Crystal & Space group & Case & Method & Calculated band-gap energy [eV] & experiment \\
\hline
Ag3Ta & #187 & - & HSE & 0.0 & - \\
W3NbTa2 & #65 & - & GGA-PBEsol & 0.0 & - \\
ZrMnO3 & #148 & - & HSE & 4.7 & - \\
Sn2CdPbSe4 & #12 & +3% biaxial strain in the (010) plane, other dimensions held & AM05 & 0.4 & - \\
AlPSiSe & #156 & on the lattice of AlAsSiSe & RS-DDH & 1.5 & - \\
B3P2Sb & #156 & -1% biaxial strain in the (0001) plane & HSE & 0.7 & - \\
AlPS2TeSe & #1 & 1 + 1 superlattice & GW (G₀W₀@HSE06) & 2.7 & - \\
Pt2HfS4Se2 & #164 & on the lattice of HfSn2S4Se2 & r²SCAN & 1.2 & - \\
HfTe & #187 & at 8 GPa & TM & 0.0 & - \\
BTaO4 & #216 & - & HSEsol & 6.5 & - \\
Pt5Mo & #65 & - & HSE & 0.0 & - \\
pyrite-type SiO2 & Pa-3 & - & LDA & 4.8 & SiO2 (phase not stated): band gap = 9.0 eV (300 K) \\
GaIn4As5 & #44 & - & HSE & 0.5 & In0.8Ga0.2As (alloy, zinc blende, F-43m): band gap = 0.55 eV (film, 77 K, photoluminescence) \\
Zr2RhP & Amm2 & on the lattice of Zr2NiP & r²SCAN & 0.0 & - \\
PbSn2Si & #187 & on the lattice of Sn2GeSi & HSE & 0.0 & - \\
Co2RuNb & #123 & - & r²SCAN & 0.0 & - \\